Simulation summary

HSE06 gives wurtzite beryllium telluride [P6_3mc] a calculated bandgap of 2.94 eV. In the lab, BeTe (F-43m) shows a band gap of 2.8 eV (indirect).

PBEsol predicts that a (101)-cut slab of Al2Cu (thickness of about 8 Å, with substitution of the outermost Cu by Zn) has a work function of 4.42 eV.

LDA gives an isolated sheet of rhombohedral Bi2Te2S [R3m] (1L) (remark: doubtful) a CBM depth below vacuum of 4.29 eV.

revPBE predicts that the (100) surface plane of D022 CrNi3 (d_slab = 5.2 Å) (remark: not the ground state; doubtful: it includes the strain energy of another functional's geometry) has a surface energy of 2.49 J/m^2.

WC gives a (110)-cut slab of caesium (thickness of about 8 Å, with substitution of the outermost Cs by Ba) a DOS within ~0.2 eV of E_F of 1.937 states/eV per atom.

PBEsol predicts that the (110) surface plane of tetragonal TiMoCoAu [P4mm] (d_slab = 6.7 Å) has a DOS within ~0.2 eV of E_F of 1.287 states/eV per atom.

MACE-MPA-0 (machine-learned potential) predicts that orthorhombic Pd2SiGe [Pmc2_1] has a polycrystalline shear wave velocity of 2.436 km s⁻¹ and a θ_D from the mean sound velocity of 325.7 K.

optB88-vdW predicts that the point defect P_O in rutile iridium dioxide (1 of 16 replaced) has a DOS within ~0.4 eV of E_F of 0.483 states/eV per atom.

PBE+D4 gives the (11-20) surface plane of trigonal Ga2AlAs3 [P3m1] (d_slab = 10.2 Å) an E_vac − E_VBM of 4.92 eV.

PBE predicts that a (010)-cut slab of Fe2Co (thickness ≈ 8 Å, indexed as {110} in the underlying cubic cell, Ru substituted for the outermost Fe) has a work function of 4.93 eV.

PBE gives the (11-20) surface plane of w-boron nitride (d_slab = 8.9 Å) a calculated bandgap of 3.82 eV. Measurements on bulk BN (hexagonal, P63/mmc) find a band gap of 5.8 eV (direct).

PBEsol gives rhombohedral Hg5SSe4 [R3m] an incompressibility of 53 GPa.

PBE+D3(BJ) predicts that an isolated sheet of monoclinic indium(II) selenide (1L) has a calculated bandgap of 1.74 eV. In the lab, InSe (gamma, layered, R3m) shows an optical gap of 1.9 eV (few layers, 2 layers, photoluminescence).

PBEsol gives the (001) surface of Ti2NbN3 [I4/mmm] (12.9 Å film) (remark: doubtful: it includes the strain energy of another functional's geometry) a surface energy of 1.70 J/m^2.

PBE gives the point defect V_Si⁰ (site 5 of 5) in trigonal SnSi5C6 [P3m1] (36-atom simulation cell) (remark: doubtful: the moment doesn't fit the electron count, so bands are partly filled on this k-mesh) a net magnetic moment of the simulation cell (spin only) of 1.125 μ_B and a max. atomic spin moment m_s of 0.167 μ_B.

HSE06@PBE predicts that the (11-20) surface plane of wurtzite aluminium antimonide (d_slab = 4.4 Å) has a CBM depth below vacuum of 3.52 eV. Measurements on AlSb (zincblende, F-43m) find an electron affinity of 3.65 eV.